Simulation summary

We ran PBEsol+D3 on wurtzite zinc monosulfide (+1.5% biaxial strain in the (10-10) plane) and found that its orientationally averaged effective hole mass (harmonic average) is 0.445 m_e, its energy difference ΔE with respect to the unstrained lattice is 3.706 meV atom⁻¹ and its mean in-plane normal stress in the tension-positive convention is 2.201 GPa. In experiments on unstrained ZnS (P63mc), the hole mass is 1.4 m_e (along c, top). When BaB2ZrO6 (space group R-3) (+2% biaxial strain in the (0001) plane) is calculated with DFT-PBEsol (remark: doubtful), the orientationally averaged effective hole mass (harmonic average) is 2.248 m_e.